## lanthanum lutetium oxide (#156)
rSCAN results
volume per atom: 14.4 Å3/atom

## PbCdS<sub>2</sub> (#123)
LAK results
volume per atom: 24.8 Å3/atom

## AgAuPd<sub>2</sub>In<sub>8</sub> (#89)
PBEsol results
volume per atom: 20.8 Å3/atom

## nickel
PBEsol results
volume per atom: 10.4 Å3/atom
lab value: volume = 10.94 Å³/atom (diffraction)